Calculated properties

Formula & Space group & Case & measured & Theory & Remark & Calculated band gap [eV] \\
\hline
In₈SSeTe₆ & No. 35 & at p = 3 GPa & - & HSE03 & doubtful: the step to a band edge, which was taken from another method's bands, may not hold here & 0.00 \\
AgLiNbO₆Ta & No. 146 & in the unit cell of NaLiTaNbO₆ & - & HSE06@PBE & - & 4.48 \\
Mg₂SSe₂Zn & No. 36 & in the unit cell of Mg₂CdSe₂S & - & HSE06@PBE & - & 3.10 \\
Ge₄SiSn₃ & No. 156 & +3% uniaxial deformation along [0001] & - & r²SCAN+rVV10 & - & 0.00 \\
hafnium zirconate & No. 65 & - & - & GW (G₀W₀@PBE) & - & 5.17 \\
Co₃Fe₃Pt₂ & No. 115 & - & - & PBEsol & - & 0.00 \\
AuIn₂Sn₂ & No. 107 & - & - & optB88-vdW & - & 0.00 \\
SnSSe & P63mc & - & SnSSe (alloy, P-3m1): band gap 1.59 eV (nanostructure, diffuse reflectance) & HSEsol & - & 0.00 \\
N₇Sc₄Y₃ & No. 12 & - & - & PW91 & doubtful: the gap is so narrow that the bands may be crossed or inverted & 0.10 \\
P-copper tungsten sulfide & - & -3% biaxial strain parallel to (001) & unstrained Cu2WS4 (I-42m): band gap 2.1 eV (powder, diffuse reflectance) & SCAN & - & 1.33 \\
SeTeW & No. 164 & - & - & LDA & - & 0.50 \\
AgAl₃ & No. 166 & in the unit cell of NiAl₃ & - & r2SCAN & - & 0.00 \\
SnTe2 & Fd-3m & +3% biaxial strain in the (001) plane, other dimensions held & - & r2SCAN & - & 0.00 \\
SnGeO4 & R-3m & - & - & HSE06@PBE & - & 3.96 \\
copper indium oxide & No. 194 & in the unit cell of CuGaO₂ & - & HSE06 & - & 2.38 \\
GeSi₅ & No. 44 & at p = 8 GPa & - & HSE06@PBE & - & 0.98 \\